compound; space group; system; functional; remark; ω_max(Γ) [cm⁻¹]; measured
wurtzite LiBr; P63mc, No. 186; -; LDA; without LO-TO splitting; 359; LiBr (Fm-3m): highest zone-centre phonon = 170 cm⁻¹ (film, far-infrared transmission)
Bi2CN2O2; P63/mmc, No. 194; -; PBEsol; without LO-TO splitting; 2173; -
ordered TaPdAl0.5In0.5; P-4m2, No. 115; -; PBEsol; without LO-TO splitting; 290; -
CaHgGe; Pnma, No. 62; -; PET-MAD-S 1.6 (machine-learned potential); without LO-TO splitting; 200; -
CdMgTiSe4; I-4, No. 82; -; MACE-MPA-0 (machine-learned potential); without LO-TO splitting; 296; -
Cl; Cmce, No. 64; -; rev-vdW-DF2; without LO-TO splitting; 455; highest zone-centre phonon = 540 cm⁻¹ (15 K, Raman spectroscopy)
gamma-ZrH; -; (001) biaxial strain, ε∥ = +1.6%, ε⊥ = 0; LDA; without LO-TO splitting; 1318; -
La3Cd2Sn2; Immm, No. 71; -; MACE-MPA-0 (machine-learned potential); without LO-TO splitting; 166; -
Sc4PtNi2Sn; R-3m, No. 166; -; MACE-MPA-0 (machine-learned potential); without LO-TO splitting; 227; -
UCd2O5; C2/c, No. 15; (001) biaxial strain, ε∥ = +3%, ε⊥ = 0; PBEsol; without LO-TO splitting; 665; -
LaCoGe6; P4/mmm, No. 123; -; PBEsol; without LO-TO splitting; 219; -
Lu2S2Te; Immm, No. 71; -; PBEsol; without LO-TO splitting; 318; -